Compound  Symmetry  System  lab value  Method  Ionization energy [eV]
(100)-oriented Al1 In1 Sr1 Te4 surface  P4/nbm  12.4-Å-thick slab  -  r²SCAN  5.8
(001)-oriented Au2 Cs1 F7 surface  C2/c  12.6-Å-thick slab  -  vdW-DF3-opt1  7.9
Sr6SeTe5  C2/m  (010) surface, 20.8 Å film  -  GGA-PBEsol  4.2
(100)-oriented Ge1 K1 N1 O1 surface  Pca2₁  11.5-Å-thick slab  -  r²SCAN  4.9
Y2ScAlO6  R-3  (11-20) surface, 8.2 Å film  -  HSE03  6.8
CsLaSTe  R3m  (11-20) surface, 6.7 Å film  -  HSE06  4.3
(001)-oriented Al1 Fr1 Po2 surface  C2/c  12.3-Å-thick slab  -  HLE16  5.4
(100)-oriented Ge1 Sn1 Te2 surface  Fdd2  19.4-Å-thick slab  -  SCAN  4.6
(010)-oriented Ag1 Sc1 Se1 Sr1 Te2 surface  Cmcm  14.1-Å-thick slab  -  r²SCAN  3.3
K1 Na1 Se2 Zn1  -  film, in (001) orientation,, thickness: approx. 8 Å, indexing: ordered cell, substitution: S for outermost Se  -  rMS-RPBEl  4.5
Mo5 Se8 Te2  Cm  atomically thin sheet, 2-layer slab  -  HSE06  5.4
LiMgBN2  I-4m2  (100) surface, 15.1 Å film  -  rMS-RPBEl  4.6
(001)-oriented Bi1 La1 O4 surface  C2/c  4.1-Å-thick slab  -  HSE06  6.8
ceria (CeO2)  Fm-3m  (111) surface, 9.3 Å film  CeO2 (Fm-3m): ionisation energy 7.55 eV (film, (111) face, photoelectron spectroscopy)  r²SCAN+D4  6.6
H1 Nb1 Po2  R3m  atomically thin sheet, 3-layer slab  -  r²SCAN+D3(BJ)  4.4
(100)-oriented Sb5 Sc1 Y4 surface  I4/m  4.8-Å-thick slab  -  GGA-PBEsol  4.2